At the HSE06, of the electrons alone, at long wavelengths level, monoclinic HfO2 (P21/c) shows a birefringence of 0.074 and a refractive index of 2.063. Measurements on HfO2 (monoclinic, P21/c) find a refractive index of 2.01 (film, at 550 nm, spectroscopic ellipsometry).
At the HSE06, of the electrons alone, at long wavelengths level, HfO8Zr3 (I-42m, no. 121) shows a birefringence of 0.102 and a refractive index of 2.161.
At the r²SCAN, of the electrons alone, at long wavelengths level, stibioclaudetite (SbAsO3) (P21/c) shows a birefringence of 0.137 and a refractive index of 2.074.
According to r²SCAN, of the electrons alone, at long wavelengths, GeO8Ti3 (P2/m, no. 10) has a birefringence of 0.285 and a refractive index of 2.478.